Simulation summary

AgGeYb [P-62m, hexagonal] by r2SCAN0 => cell parameter a 7.045 angstrom, lattice parameter c 4.155 angstrom [lab value: a = 7.05, c = 4.14 Å (hexagonal ZrNiAl-type, 300 K, diffraction)]